DFT results

crystal & symmetry & case & method & ΔHf [eV per atom] & observed \\
\hline
InAuSc & No. 216 & - & DFT (r2SCAN) & -0.68 & - \\
Nb₂₇F & No. 139 & nonmagnetic calculation & DFT (r2SCAN) & -0.09 & - \\
RuBe₈Cd₃₁Te₄₀ & No. 1 & - & r²SCAN+rVV10 & -0.46 & - \\
Al₂SeO₆ & No. 58 & - & hybrid DFT (HSE06) & -1.96 & - \\
VCu₇La₈O₂₄ & No. 221 & - & r²SCAN+U & -2.40 & - \\
Ti2TcCo & Fm-3m & - & DFT (r2SCAN) & -0.51 & - \\
Ni₅O₈ & No. 12 & - & r²SCAN+U & -0.88 & - \\
In₅Sc₃O₁₂ & No. 230 & - & DFT (r2SCAN) & -2.31 & - \\
Zr2O & P-3m1 & - & DFT (r2SCAN) & -1.91 & - \\
RaSc2O2 & I4/mmm & - & r²SCAN+rVV10 & -2.42 & - \\
GaHf₂N & No. 194 & - & hybrid DFT (HSE06) & -1.18 & - \\
BeZn₂O₃ & No. 36 & - & hybrid DFT (HSE06) & -1.96 & - \\
HfZr4N4 & C2/m & - & DFT (r2SCAN) & -1.75 & - \\
PtCo₄ & No. 87 & - & r²SCAN+rVV10 & -0.03 & - \\
SnPaSb & No. 139 & - & DFT (r2SCAN) & -0.52 & - \\
SbSiTe₃ & No. 162 & - & hybrid DFT (HSE06) & -0.15 & - \\
PdCd₆O₈ & No. 225 & - & r²SCAN+rVV10 & -1.18 & - \\
SnZnDy & No. 194 & - & DFT (r2SCAN) & -0.69 & - \\
WLi₄O₅ & No. 79 & - & DFT (r2SCAN) & -2.37 & - \\
MoTaN & No. 129 & - & revTPSS & -0.83 & - \\
C14 Mg₂Y & No. 194 & - & DFT (r2SCAN) & -0.11 & formation enthalpy = -42.61 kJ/mol (calorimetry) \\
Y2RhSi2 & C2/m & no spin & r²SCAN+rVV10 & -1.04 & - \\
NiLa₃ & No. 62 & - & r²SCAN+rVV10 & -0.16 & formation enthalpy = -52.1 kJ/mol, or -0.135 eV/atom \\
Fe₃MnP₂ & No. 6 & - & DFT (r2SCAN) & -0.40 & - \\
Sn₃PtLa₃ & No. 59 & - & DFT (r2SCAN) & -0.93 & - \\
Mn₂SiS₄ & No. 62 & - & DFT-PBEsol & -0.56 & - \\
InGeTe & No. 166 & - & hybrid DFT (HSE06) & -0.27 & - \\
Ag₂KAsSe₄ & No. 23 & - & r²SCAN+rVV10 & -0.40 & - \\
OsNb₃₆Si₂₃ & No. 25 & - & DFT (r2SCAN) & -0.68 & - \\
OsBi₈Sb₃S₁₆Br₄ & No. 2 & - & r²SCANh & -0.40 & - \\
RbCeCuTe4 & P4/nmm & - & r²SCAN+rVV10 & -0.99 & - \\
Ga₂BeSm₂O₇ & No. 113 & - & DFT (r2SCAN) & -2.90 & - \\